Experimentally, unstrained Ru (P63/mmc) has a volume of 13.57 Å³/atom (diffraction). According to GFN1-xTB (tight binding), hcp Ru (-2.4% biaxial strain in the (11-20) plane) has a volume per atom of 13.6 Å^3/atom.